Simulation summary

When ZrN (zirconium nitride) in No. 194 is calculated with rev-vdW-DF2, the N(E) within ~0.2 eV of EF is 0.269 states/eV per atom.

When Zr₂NO in No. 166 is calculated with SevenNet-0 (machine-learned potential), the bulk modulus B0 is 203 GPa.

When a sheet of Sn2PtS5Se is calculated with DFT-PBE (remark: doubtful), the directional harmonic mean hole mass ⟨1/mh*⟩⁻¹ is 2.863 m_0.

When Hf2ZrTiS8 in P2/m (+4.5% uniaxial strain along [010], other dimensions held) is calculated with DFT (LDA), the computed VBM–CBM gap is 0.3 eV.

When HfTaNbC₃ in No. 156 is calculated with MACE-MPA-0 (machine-learned potential), the bulk modulus B0 is 331 GPa.

When Hf₂GeSiTe₂ in No. 115 is calculated with PET-MAD-S 1.6 (machine-learned potential) (remark: doubtful: it relaxed to a cell whose proportions differ from the given one's by over 8%), the bulk modulus B0 is 39 GPa.

In the lab, GaPO4 (P3121) shows a volume of 12.74 Å³/atom (293 K, diffraction). We ran PET-OMat-S+D3(BJ) (machine-learned potential) on α-gallium phosphate and found that its average volume per atom is 13 Å³/atom.

As measured, unstrained TiO2 (rutile, P42/mnm) has a highest zone-centre phonon of 826 cm⁻¹ (Raman). We ran WC on rutile titanium dioxide in No. 136 (+2.25% biaxial strain in the (001) plane) (remark: without LO-TO splitting) and found that its maximum zone-center phonon frequency (no LO-TO splitting) is 759 cm^-1.

We ran PET-OMAD-S (machine-learned potential) on In5GaAs6 in Pm (-0.75% biaxial strain in the (010) plane) and found that its average volume per atom is 27 Å³/atom.

We ran PET-OMAD-S (machine-learned potential) on anti-Ruddlesden-Popper Sr4P2O in I4/mmm (+4.5% biaxial strain in the (001) plane) and found that its strain energy is 34.93 meV/atom and its mean in-plane stress (negative in compression) is 4.389 GPa.

Experimentally, LiRuSn4 (I4/mcm) has a volume of 20.43 Å³/atom (diffraction). We ran DFT-PBE on LiRuSn₄ in No. 140 and found that its average volume per atom is 21 Å³/atom.

We ran DFT-HSE06 on LaGaBi₂O₆ in No. 146 and found that its computed Eg^dir is 3.605 eV.

We ran DFT-PBE on MoGeSi in I4mm and found that its E_f is -0.2 eV/atom.

We ran DFT-r2SCAN on In₃Al₂As₅ in No. 44 and found that its computed VBM–CBM gap is 0.9 eV.

When cuprite-type silver oxide is calculated with PBE+D3, the lowest optical phonon frequency at Γ (imaginary shown as negative) is 40.37 cm^-1.

When Ta₂S₅ in No. 139 is calculated with DFT-r2SCAN, the E_f is -0.6 eV/atom.